DFT results

Crystal	Symmetry	System	Functional	Remark	Result	expt.
wurtzite GaN	P63mc	Cd on Ga's site next to Li on Ga's site	HSE	-	metastable (-/2-) double acceptor level above the valence band 1.01 eV; metastable (-/2-) double acceptor level below the conduction band 2.19 eV	-
ScSbTe3	Pnma	substitutional tin impurity at the antimony site	r²SCAN+rVV10 with HSE06 band edges	-	(0/-) acceptor level above the valence band 0.01 eV; (0/-) acceptor level below the conduction band 1.14 eV	-
Cu2InGaTe2Se2	C2	self-trapped hole	r²SCAN+rVV10	no self-trapped carrier was found	self-trapping energy E_ST 0.00 eV	-
Ag2CdZn3Ga2S8	P1	(001) facet, terminated by S over 2 Zn, from the bulk band edges	r²SCAN	-	ionization potential 6.3 eV	-
C8H8NO9Pr	P-1	(1-10) surface, ending in half a plane of H over C, H, HO, 2 H, CO, C and CHO3	r²SCAN+rVV10	4f levels left out	mean in-plane tensile surface stress 0.6 N/m	-
InP	F-43m	interstitial sodium (Na_i) diffusion, zinc-blende, q = +1	HSE	-	ΔE_m for 3D migration 0.91 eV	-
3R-AgNiO2	R-3m	-	r²SCAN	-	cell volume per atom 11 Å^3/atom	volume = 11.45 Å³/atom (diffraction)
Mg3TeSe2	Cc	substitutional lithium impurity at the magnesium site, position 4a, x/a = 0.03, y/b = 0.24, z/c = 0.5	HSE	further charges may be stable	(0/-) acceptor level above the valence band 0.65 eV; (0/-) acceptor level below the conduction band 2.60 eV	-